Simulation summary

Calculations on ε-InSe in P-6m2 with PET-OMat-S+D3(BJ) (machine-learned potential) yield an elastic constant C44 of 10.30 GPa.

Experiment gives FeAu3 (alloy, Fm-3m) an ordered moment of 3 μB (for Fe, SQUID magnetometry). With WC, we obtain for L12 FeAu3 (remark: not the ground state) an elastic constant C44 of 12.92 GPa, a largest spin moment on one atom of 3.175 μB, a Poisson's ratio (Hill average) of 0.474, a longitudinal speed of sound in a polycrystal of 3.342 km/s, a transverse speed of sound in a polycrystal of 0.739 km/s and an elastic Debye temperature of 99.41 K.

Calculations on SbAlNP in R3m with PET-MAD-S 1.6 (machine-learned potential) yield an elastic constant C44 of 27.99 GPa.

With PET-OMat-S (machine-learned potential), we obtain for Cd3SSeTe in P3m1 an elastic constant C44 of 12.01 GPa, a Poisson's ratio (Hill average) of 0.346, a longitudinal speed of sound in a polycrystal of 3.446 km/s, a transverse speed of sound in a polycrystal of 1.671 km/s and an elastic Debye temperature of 178.6 K.

Calculations on BaSrZr2O6 in P4/mmm with rigid-ion Morse (force field) yield an elastic constant C44 of 75.59 GPa, a Poisson's ratio (Hill average) of 0.263, a longitudinal speed of sound in a polycrystal of 7.429 km/s, a transverse speed of sound in a polycrystal of 4.212 km/s and an elastic Debye temperature of 570.7 K.

With MACE-MPA-0 (machine-learned potential), we obtain for Bi2RuFeO6 in R3 an elastic constant C44 of 45.67 GPa, a Poisson's ratio (Hill average) of 0.329, a longitudinal speed of sound in a polycrystal of 4.280 km/s, a transverse speed of sound in a polycrystal of 2.161 km/s and an elastic Debye temperature of 306.8 K.

With PET-OMAD-S (machine-learned potential), we obtain for TiMo3 in R-3m an elastic constant C44 of 84.46 GPa, a Poisson's ratio (Hill average) of 0.355, a longitudinal speed of sound in a polycrystal of 5.830 km/s, a transverse speed of sound in a polycrystal of 2.765 km/s and an elastic Debye temperature of 373.4 K.

Calculations on KYS2 in R-3m (fixed KBiS2 cell) with MACE-MPA-0+D3(BJ) (machine-learned potential) yield an elastic constant C44 of 24.12 GPa, a Poisson's ratio (Hill average) of 0.205, a longitudinal speed of sound in a polycrystal of 4.836 km/s, a transverse speed of sound in a polycrystal of 2.947 km/s and an elastic Debye temperature of 324.5 K.

Calculations on Zn5STe4 in R3m with SevenNet-l3i5 (machine-learned potential) yield an elastic constant C44 of 18.01 GPa, a Poisson's ratio (Hill average) of 0.319, a longitudinal speed of sound in a polycrystal of 3.765 km/s, a transverse speed of sound in a polycrystal of 1.941 km/s and an elastic Debye temperature of 213.8 K.

Calculations on ScLuAl2O6 in P-3m1 with MACE-MPA-0 (machine-learned potential) yield an elastic constant C44 of 141.8 GPa, a Poisson's ratio (Hill average) of 0.274, a longitudinal speed of sound in a polycrystal of 7.482 km/s, a transverse speed of sound in a polycrystal of 4.178 km/s and an elastic Debye temperature of 623.3 K.

With PET-MAD-S 1.6+D3(BJ) (machine-learned potential), we obtain for Ga4Te2SeS in P3m1 an elastic constant C44 of 10.84 GPa and a Poisson's ratio (Hill average) of 0.234.

With PET-MAD-S 1.6 (machine-learned potential), we obtain for AlB4P5 in R3m an elastic constant C44 of 92.61 GPa.